Calculated properties

Sn2Si4CGe5 (P1, no. 1), Bi substitutional on Sn (site 1 of 2), 1 of 4 replaced by DFT (PBE) → density of states within about 0.4 eV of the Fermi energy 0.158 states/eV per atom
Si3CGe2 (P3m1, no. 156), neutral Si monovacancy (next to 1 C), supercell size: 24 atoms, reference: pure elements by PET-OMat-S (machine-learned potential) → formation energy E_f 1.9 eV
Lu2HgS4 (Fd-3m) by PBE+D3(BJ) → formation energy from the elements -1.7 eV per atom
ordered InTe0.5Se0.25S0.25 (Pm, no. 6) by MACE-MPA-0+D3(BJ) (machine-learned potential) → compression modulus 20 GPa
1T-SnSe2 (P-3m1) by PBE+D3(BJ) → calculated smallest direct gap 0.804 eV; vs lab value: smallest direct gap 1.97 eV (CdI2 type, single crystal, 77 K, allowed direct transitions, optical absorption edge)
YRe2 (P63/mmc), (10-10) surface, 4.7 Å film by AM05 (remark: doubtful: it includes the strain energy of another functional's geometry) → γ_surf 2.5 J/m^2
WC (Fm-3m) by RPBE → density of states within about 0.4 eV of the Fermi energy 0.518 states/eV per atom
In2CS (P3m1), Si substituting for In (4-fold site), under +1% of biaxial strain in the (0001) plane (on the ordered crystal's own axes), 1 in 18 by DFT (PBEsol) → a 3.828 angstrom, lattice parameter c 6.551 angstrom, average distance from the dopant site to its nearest neighbor 1.799 angstrom, change in average atomic volume -0.550 %
Al5InP4As2 (Cm) by PBE+D3(BJ) (remark: doubtful: it includes the strain energy of another functional's geometry) → alloy formation enthalpy from the Cm parent compounds In3P2As and Al3P2As 18.90 meV atom⁻¹
LaYCl6 (P-6, no. 174) by DFT (PBE) → formation energy from the elements -2.4 eV per atom
ordered W0.5Mo0.5Se2 (C2/m, no. 12), atomically thin sheet, 2L by HSE06@PBE → calculated smallest direct gap 1.795 eV; vs lab value: bulk W0.5Mo0.5Se2 (alloy, P63/mmc): smallest direct gap 1.6 eV (80 K, reflectance)
La2CuSi (P4/mmm, no. 123), (110) surface plane, 7.7 Å slab by MACE-MPA-0 (machine-learned potential) → γ_surf 0.7 J/m^2